## ScCuAl4Ge2 (space group R-3m), +1.2% shear, axes [0001] and [11-20]
PET-MAD-S 1.6 (machine-learned potential) results
energy relative to the unstrained cell: 0.371 meV/atom
shear stress: 0.549 GPa

## UB12 (space group Fm-3m)
DFT-r2SCAN results
density of states within about 0.4 eV of the Fermi level: 0.267 states/eV per atom

## Sc4ZrAg5 (space group P4/mmm)
PET-OMat-S (machine-learned potential) results
bulk modulus: 82 GPa

## In2Ga3Al2P7 (space group R3m), -1.5% axial strain in the [1-100] direction
DFT-PBEsol results
volume: 21.5 Å³ per atom

## Cs4Ca4AsPSb2 (space group C2)
PET-OMat-S+D3(BJ) (machine-learned potential) results
volume: 38.6 Å³ per atom

## KScIn2Br6 (space group R3), pressure: 1.5 GPa
DFT-PBEsol results
lattice constant a: 7.958 Å
lattice constant c: 16.61 Å
density: 4.337 g/cm³
mean distance to the nearest neighbour: 2.759 Å
shortest distance from Sc to its first shell of neighbours: 2.595 Å
longest distance from Sc to its first shell of neighbours: 2.633 Å

## NaZn2AlSe4 (space group I-42m)
DD-PBE0 results
calculated band gap: 2.72 eV

## AsSeBr (space group P3m1)
DFT (LDA) results
onset of strong absorption (10 per μm): 1.474 eV
reflectance at 589 nm: 44.82 %
refractive index at 589 nm: 4.775
extinction coefficient at 589 nm: 1.124
refractive index at 193 nm: 0.852
extinction coefficient at 193 nm: 1.553

## α-PbO2-type SnO2, (100) in-plane biaxial strain of -4.5%
DFT-r2SCAN results
lattice constant a: 4.980 Å
lattice constant b: 5.494 Å
lattice constant c: 5.012 Å
density: 7.300 g/cm³
mean distance to the nearest neighbour: 2.011 Å
shortest distance from Sn to its first shell of neighbours: 2.011 Å
experiment: SnO2 (Pbcn): a = 4.714, b = 5.727, c = 5.214 Å (powder, X-ray diffraction, on the paper's own axes); unstrained SnO2 (tetragonal, P42/mnm): density = 6.9 g/cm³

## PdSn4 (space group Ccce), +1% axial strain in the [100] direction
MS1 results
remark: doubtful
density of states within about 0.2 eV of the Fermi level: 0.394 states/eV per atom

## InAgTeSe (space group P2/m)
DFT-r2SCAN results
density of states within about 0.2 eV of the Fermi level: 0.079 states/eV per atom

## Al6PAs5 (space group R3)
DFT-HSE06 results
calculated band gap: 2.45 eV

## Pd4CoCu3O8 (space group R-3m)
DFT-PBEsol results
lattice constant a: 5.782 Å
lattice constant c: 17.79 Å
density: 7.769 g/cm³
mean distance to the nearest neighbour: 1.921 Å

## Bi2RuCoO6 (space group C2/m)
DFT-PBEsol results
mean distance from the Co site to its 6 nearest neighbours: 1.928 Å

## SmPtGe (space group Cmcm)
DFT-PBEsol results
density: 11.12 g/cm³
mean distance to the nearest neighbour: 2.713 Å
lattice constant a: 4.325 Å
lattice constant b: 7.479 Å
lattice constant c: 7.722 Å
mean distance from the Pt site to its 3 nearest neighbours: 2.495 Å

## C4H3Cl2NS (space group P2_1/c), pressure: 1.5 GPa
r2SCAN+D3(BJ) results
lowest optical phonon at the zone centre (negative if imaginary): 22.80 cm⁻¹